Calculated properties

crystal, symmetry, system, theory, result, expt.
cubic perovskite potassium manganese fluoride, -, using the RbMnF3 cell parameters, DFT-PBEsol, mean distance to the nearest neighbour 2.278 Å; mean distance from the K site to its 12 nearest neighbours 2.975 Å, -
B20 MnSi, P213, -, DFT-PBEsol, magnetic moment 0.5 μB per atom, "saturation moment per atom = 0.2 μB (B20, spontaneous moment per Mn; helimagnetic in zero field)"
CrFe3O6, #146, -1% biaxial strain parallel to (0001), PET-OMat-S (machine-learned potential), "energy relative to the unstrained cell 2.302 meV/atom; mean in-plane stress, positive in tension -3.486 GPa", -
β-nickel monoaluminide, -, -, r2SCAN+rVV10, volume 12 Å³ per atom, volume = 11.96 Å³/atom (diffraction)